DFT results

[DFT (PBEsol)] Cu1 Ga2 Sc1 (P4/mmm, No. 123), Zr at the Sc position (ZrSc), sublattice concentration 1/8: substitution energy = -0.2 eV
[HSE06 hybrid DFT] O5 S2 Ti2 Y2 (I4/mmm, No. 139), (101) surface, 7.4 Å slab: mean distance to the nearest neighbour = 2.098 Å, distance between the film's outermost nuclei = 6.321 Å, shortest distance between two atoms = 1.774 Å
[r²SCAN+D3(BJ)] TaNb2O6 (P42/mnm), (001) surface, 17.5 Å film: work function = 3.2 eV
[HSE06 hybrid DFT] Bi1 Sb4 Sn5 (I4/mmm, No. 139): calculated band gap = 0.0 eV
[DFT (PBEsol)] Cl4 O1 Ru1 Tl1, neutral Ru vacancy defect (VRu) in a sheet, relative to the pure elements, supercell of 28 atoms (remark: doubtful: the cell isn't fully relaxed): formation energy = 5.1 eV
[r2SCAN meta-GGA] C8 Hf3 Nb1 Ta4 (P2/m, No. 10), neutral Ta vacancy defect (VTa) (site 1 of 3), 32 atoms/cell: mean outward shift of the defect site's first shell of neighbours = 0.066 Å, largest shift of a host atom = 0.105 Å
[HISS] Al4 Au1 Pd1, thin film exposing the (101) face, thickness ≈ 14 Å, indexed as {111} in the underlying cubic cell, Ga substituted for the outermost Al: calculated band gap = 0.0 eV
[r2SCAN meta-GGA] Ag1 C8 Ti7 (Fmmm, No. 69), short dopant–dopant distance: shortest distance between the two Ag atoms = 3.123 Å
[DFT (PBEsol)] Al5 Fe1 Hf1 (P4/mmm, No. 123), Zn at the Fe position (ZnFe), sublattice concentration 1/4: substitution energy = 1.7 eV
[DFT (PBEsol)] NiSbS (P213): volume = 17 Å³ per atom; vs experimental value: volume 17.41 Å³/atom (diffraction)
[DFT (PBEsol)] A15 Nb3In, Ir at the In position (IrIn), sublattice concentration 1/8 (remark: doubtful): substitution energy = -1.7 eV
[DFT (PBEsol)] ordered In2.5Ga0.5S4 (I-4, No. 82), neutral native Ga interstitial (Ga_i), 28 atoms/cell: largest shift of a host atom = 1.636 Å